* orthorhombic BC2N (space group Pmm2), +3% [010] uniaxial strain: HSE06@PBE theoretical E_g^dir 2.701 eV
* orthorhombic Al2NiPt (space group Pmn21), -3% (100) biaxial strain: AM05 theoretical energy gap 0.0 eV
* monoclinic Ge2SiN4 (space group Cc), -0.75% (001) biaxial strain: PBEsol maximum first-shell bond length around nitrogen 1.870 angstrom, strain perpendicular to the (001) plane 0.460 %
* orthorhombic ordered Zr0.25Ti0.75S2 (space group C222): r2SCAN maximum first-shell bond length around zirconium 2.523 angstrom
* tetragonal Rh6WTa (space group P4/mmm): PBEsol DOS near E_F (about ±0.2 eV) 0.584 states/eV per atom
* monoclinic ordered Hf0.25Ti0.75Si (space group P21/m), (001) plane strained biaxially by +3%, remaining dimensions unchanged: PBE average nearest-neighbor distance 2.554 angstrom, minimum distance from Si to its nearest neighbors 2.431 angstrom, maximum first-shell bond length around silicon 2.896 angstrom
* orthorhombic Ag5PS4Cl2 (space group Amm2), (010) plane strained biaxially by +1.6%, remaining dimensions unchanged: PBEsol theoretical E_g^dir 1.466 eV
* orthorhombic TiO2 (space group Pca21), at p = 7.5 GPa: LDA V/N 9 Å³/atom; vs measured: TiO2 (P42/mnm) at ambient pressure: volume 10.39 Å³/atom (300 K, diffraction)